DFT results

PET-MAD-S 1.6 (machine-learned potential) gives HfTi3O8 (Immm) (+3.6% biaxial strain in the (001) plane, other dimensions held) an energy difference ΔE with respect to the unstrained lattice of 51.67 meV atom⁻¹ and a mean in-plane stress (negative in compression) of 19.60 GPa.

PET-OMat-S+D3(BJ) (machine-learned potential) gives W3MoS2Se6 (P3m1) (-1.2% uniaxial strain along [11-20]) a mean atomic volume of 19.2 Å³ per atom.

DFT-PBE predicts that Mg3Y2Bi4 (P-43m) has a heat of formation of -0.35 eV atom⁻¹.

r²SCAN+rVV10 predicts that a free-standing 2D crystal of H2FeO2 (+1% biaxial strain in its plane) has an EA of 1.14 eV.

DFT-PBEsol gives YLuSi2O7 (C2) (at 6 GPa) (remark: without LO-TO splitting) a highest optical phonon frequency at Γ of 1094 1/cm.

DFT (LDA) predicts that FeGa2Te4 (P-42m) has a density of states within about 0.4 eV of the Fermi energy of 0.473 states/eV per atom and a maximum site-projected spin moment of 2.936 μ_B.

PET-OMat-S (machine-learned potential) gives HfPdTe2S2 (P2/m) a mean atomic volume of 24.4 Å³ per atom.

DFT-PBE gives AgFeGa4Se8 (C2) (+4.5% shear strain between [010] and [100]) a density of states within about 0.4 eV of the Fermi energy of 0.360 states/eV per atom, a spin polarization P close to the Fermi level of -5.34 %, a maximum site-projected spin moment of 3.220 μ_B, an energy difference ΔE with respect to the unstrained lattice of 3.452 meV atom⁻¹ and a shearing stress of 0.987 GPa.

DFT-PBEsol predicts that TiWO5 (Pm) (at 5 GPa) has a mean atomic volume of 11.5 Å³ per atom.

rev-vdW-DF2 gives WReS4 (P-6m2) (on the lattice of WReSe4) a density of states within about 0.2 eV of the Fermi energy of 0.462 states/eV per atom.

DFT-PBE predicts that manganese silicide (P63/mmc) has a mean atomic volume of 17.1 Å³ per atom. When MnSi (P213) is measured, the volume is 11.84 Å³/atom (diffraction).

DFT-r2SCAN gives Ni3Cu3In2 (Pmm2) a density of states within about 0.2 eV of the Fermi energy of 0.495 states/eV per atom.

PET-OMat-S (machine-learned potential) gives W3MoSi8 (C2/m) (+3% biaxial strain in the (010) plane) a mean atomic volume of 14.3 Å³ per atom.

DFT-r2SCAN gives ilmenite magnesium titanium trioxide a Hill shear modulus of 95.19 GPa, a Young's modulus (Voigt–Reuss–Hill average) of 242.6 GPa, a c11 of 345.0 GPa, a c12 of 145.5 GPa and a c13 of 91.33 GPa.

DFT-r2SCAN gives Mn6IrPt (P-6m2) a density of states within about 0.2 eV of the Fermi energy of 0.717 states/eV per atom.

PET-MAD-S 1.6+D3(BJ) (machine-learned potential) predicts that SnSi4C5 (R3m) (+0.75% shear strain between [1-100] and [0001]) has an energy difference ΔE with respect to the unstrained lattice of 0.213 meV atom⁻¹ and a shearing stress of 0.859 GPa.

rVV10 predicts that PbSc2Te4 (R-3m) has a mean atomic volume of 32.2 Å³ per atom.

PET-OMat-S (machine-learned potential) predicts that a free-standing 2D crystal of stannic selenide (on the lattice of ZrSe2) (remark: without LO-TO splitting) has a highest optical phonon frequency at Γ of 259 1/cm.

PET-MAD-S 1.6 (machine-learned potential) predicts that Rb2PbCdBr6 (P4/mmm) has a K_0 of 22 GPa.

WC gives PtAgCuTa (Pmmm) a mean atomic volume of 15.6 Å³ per atom.

DFT-PBE predicts that FeB3C (P21/c) has a mean atomic volume of 7.3 Å³ per atom.

DFT-PBEsol gives Co2ZrSi2 (I4/mmm) (-2.25% uniaxial strain along [110], other dimensions held) (remark: without LO-TO splitting) a highest optical phonon frequency at Γ of 529 1/cm.

PBEsol+D3(BJ) predicts that Al3AsSb2 (P3m1) has a harmonic average of the effective mass of holes over crystal directions of 0.203 m_0.

DFT-PBEsol gives Zn4GaAl7 (R3m) a calculated density of 4.124 g/cm³, an average nearest-neighbor distance ⟨d_NN⟩ of 2.568 Å, a lattice parameter a of 4.198 Å, a c-axis lattice parameter of 41.16 Å and an avg. NN distance at the Zn site (8 neighbors) of 2.572 Å.

PBE+U predicts that Ba2EuGd4O9 (R3) has a heat of formation of -3.50 eV atom⁻¹.

PBE0 predicts that TiSiO4 (F-43m) has a calculated bandgap of 6.49 eV.

DFT-PBEsol predicts that Hf2WMo3N6 (P3m1) (-2.25% biaxial strain in the (0001) plane) has a density of states within about 0.4 eV of the Fermi energy of 0.327 states/eV per atom, an energy difference ΔE with respect to the unstrained lattice of 22.86 meV atom⁻¹ and a mean in-plane stress (negative in compression) of -16.20 GPa.

rev-vdW-DF2 predicts that Mn2PBr (P3m1) (on the lattice of Mn2PI) has an average nearest-neighbor distance ⟨d_NN⟩ of 2.366 Å and an avg. NN distance at the Br site (3 neighbors) of 2.600 Å.

PET-OMat-S (machine-learned potential) predicts that a sheet of SnMoSe4 (+1.6% uniaxial strain in its plane, at right angles to a shortest lattice vector) has an energy difference ΔE with respect to the unstrained lattice of 1.577 meV atom⁻¹ and an in-plane uniaxial stress (+ tensile, − compressive) of 0.829 N/m.

DFT (LDA) gives Ba3ZrTi2O9 (Amm2) (+2% biaxial strain in the (001) plane) (remark: doubtful) a harmonic average of the effective mass of holes over crystal directions of 1.438 m_0.

DFT-r2SCAN gives Zr3CN (R3c) (+2% biaxial strain in the (10-10) plane) a density of states within about 0.2 eV of the Fermi energy of 0.695 states/eV per atom.

DFT-r2SCAN gives Ge2SiN4 (R3m) an electron effective mass m* of 0.37 m_0.